First-principles data

La2Sc2Si3 (P-6m2, #187), pressurized to 1.5 GPa by LDA → density of states within about 0.2 eV of the Fermi energy 1.108 states/eV per atom
ordered Hg0.125Zn0.875Te (Pm, #6), (010) plane strained biaxially by +3% by GLLB-SC → computed Eg (direct) 0.887 eV
PtAgIr3 (R3m, #160) by PET-OMAD-S (machine-learned potential) → second-order elastic constant C44 90.03 GPa, Poisson's ratio (Voigt–Reuss–Hill average) 0.302, longitudinal sound velocity vl (polycrystalline) 4.665 km/s, shear sound speed (polycrystalline) 2.483 km/s, Debye temperature (elastic) 337.4 K
CsCoGaF6 (Imma) by PBE+U → largest local spin magnetic moment μ_spin 2.790 μB
ordered Mg0.5Zn0.25Cd0.25O (P-4m2, #115) by PBEsol → average electron effective mass 0.24 m0
ordered AlTe0.5Se0.5 (R3m, #160) by SCAN (remark: doubtful: it includes the strain energy of another functional's geometry) → formation energy from the elements -0.59 eV/atom
NaIF2 (R-3m, #166) by SevenNet-0 (machine-learned potential) → lowest zone-center optical phonon frequency (negative if imaginary) -66.65 cm-1
ordered Ga0.2Al0.8Sb (Cm, #8) by LDA → hole eff. mass (directional harmonic avg.) 0.123 m0
SnBi4Te7 (P-3m1, #164), (0001) plane strained biaxially by +0.75% by LDA → strain energy Es 0.843 meV per atom, mean in-plane stress (negative in compression) 0.532 GPa
SnC3 (P-4m2, #115), [001] axis strained by +1.6%, remaining dimensions unchanged by PBE → mean NN distance 1.818 Å, shortest Sn–neighbor distance in the first coordination shell 2.136 Å, largest Sn–ligand distance in the first coordination shell 2.136 Å
Pt (Fm-3m) by EAM (force field) → VRH shear modulus G 62.11 GPa, aggregate Young's modulus Y (VRH) 173.5 GPa, second-order elastic constant C11 341.8 GPa, second-order elastic constant C12 250.0 GPa, second-order elastic constant C44 76.06 GPa, Poisson's ratio (Voigt–Reuss–Hill average) 0.397; vs experiment: shear modulus = 60.9 GPa (fcc, 298 K, annealed), Young's modulus = 170 GPa (polycrystal, wire), C11 = 347 GPa (cubic, single crystal, 298 K), C12 = 251 GPa (cubic, single crystal, 298 K), C44 = 76.5 GPa (fcc), Poisson's ratio = 0.38 (fcc)
Ni3Cu3Sn2 (Pm, #6), uniaxial strain ∥ [100]: -3% by PBE → density of states within about 0.2 eV of the Fermi energy 0.486 states/eV per atom, strain energy Es 3.125 meV per atom, longitudinal stress in uniaxial tension (+) or compression (−) -2.443 GPa
Pt3Se4Te2 (P-3m1) by PBE (remark: doubtful) → density of states within about 0.2 eV of the Fermi energy 0.282 states/eV per atom
periclase (MgO) by PW91 → computed Eg (direct) 4.536 eV; vs experiment: band gap = 7.5 eV (rocksalt, approximate value)
cubic perovskite SrTiO3, uniaxial strain ∥ [001]: +1% by PBE → computed Eg 1.77 eV; vs experiment: unstrained SrTiO3 (Pm-3m): band gap = 3.2 eV (powder, photoelectrochemical photocurrent spectrum)
MoS2, two-dimensional (2D) nanosheet by PBE → a-axis lattice constant 3.185 Å, mean NN distance 2.413 Å, vertical distance between the top and bottom atoms 3.126 Å, shortest Mo–neighbor distance in the first coordination shell 2.413 Å, largest Mo–ligand distance in the first coordination shell 2.413 Å
Cs2PtCl6 (Fm-3m, #225), [001] axis strained by +1.5%, remaining dimensions unchanged by PBE → lowest zone-center optical phonon frequency (negative if imaginary) 39.71 cm-1, average ε∞ 2.882, isotropically averaged refractive index n(λ → ∞) 1.698, optical anisotropy Δn (ne − no) 0.000; vs experiment: unstrained Cs2PtCl6 (cubic I1_1, Fm-3m): refractive index = 1.757 (at 589 nm)
SnSi6Ge7 (C2, #5), (100) plane strained biaxially by +1% by BLYP (remark: doubtful: it includes the strain energy of another functional's geometry) → strain energy Es -8.830 meV per atom
Hf2ZrTiO8 (C222), +2.4% biaxial strain in the (001) plane by PBEsol → strain energy Es 8.519 meV per atom, mean in-plane stress (negative in compression) 4.368 GPa
Cd2Sc2InGaO8 (C2/m), -2% biaxial strain in the (010) plane by rev-vdW-DF2 → hole eff. mass (directional harmonic avg.) 1.452 m0
HfS2, two-dimensional (2D) nanosheet by PBE → average electron effective mass 0.44 m0
hcp Rh, pressurized to 4.5 GPa by r2SCAN → a-axis lattice constant 2.692 Å, cell parameter along the c axis 4.333 Å, calculated density 12.56 g/cm3, mean NN distance 2.667 Å, shortest Rh–neighbor distance in the first coordination shell 2.667 Å, largest Rh–ligand distance in the first coordination shell 2.692 Å; vs experiment: Rh (ccp, Fm-3m) at ambient pressure: density = 12.41 g/cm³ (293 K)
hexagonal ZnS by PBEsol → a-axis lattice constant 3.784 Å, cell parameter along the c axis 6.211 Å, calculated density 4.203 g/cm3, mean NN distance 2.320 Å, shortest Zn–neighbor distance in the first coordination shell 2.320 Å, largest Zn–ligand distance in the first coordination shell 2.324 Å; vs experiment: a = 3.82, c = 6.26 Å (wurtzite, 300 K), density = 4.09 g/cm³ (wurtzite 2H, X-ray density)
InAl3N4 (Cm), +0.5% uniaxial strain along [001] by PBEsol (remark: doubtful) → hole eff. mass (directional harmonic avg.) 0.780 m0
Re2SSe2Te (P3m1) by PBE+D3(BJ) → second-order elastic constant C33 74.57 GPa, second-order elastic constant C44 18.69 GPa, Poisson's ratio (Voigt–Reuss–Hill average) 0.274
TiSiC2 (P3m1, #156), +2.4% (0001) biaxial strain, out-of-plane dimension fixed by PBE → mean NN distance 1.951 Å, shortest Si–neighbor distance in the first coordination shell 1.903 Å, largest Si–ligand distance in the first coordination shell 1.988 Å
ordered AlSe0.625S0.375 (P3m1, #156) by PBE+D3(BJ) (remark: doubtful) → mean atomic volume 23.3 A^3/atom
Mg2ZnO3 (P-3m1, #164), (0001) plane strained biaxially by +2% by PBEsol → static εr 8.8
Ni2Sn (P63/mmc) by r2SCAN → density of states within about 0.2 eV of the Fermi energy 0.591 states/eV per atom
CsCaI2Br (Pmmm), -1% biaxial strain in the (001) plane by r2SCAN → computed Eg 4.36 eV
ordered Sc0.5Ga0.5N (Cm, #8), (001) plane strained biaxially by -2.25% by PET-OMat-S (machine-learned potential) → strain energy Es 8.104 meV per atom, mean in-plane stress (negative in compression) -4.480 GPa
rhombohedral BaTiO3 (R3m, #160) by RPBE (remark: without LO-TO splitting) → highest-frequency Γ mode without LO–TO splitting 567 cm-1; vs experiment: highest zone-centre phonon = 522 cm⁻¹ (single crystal, Raman scattering)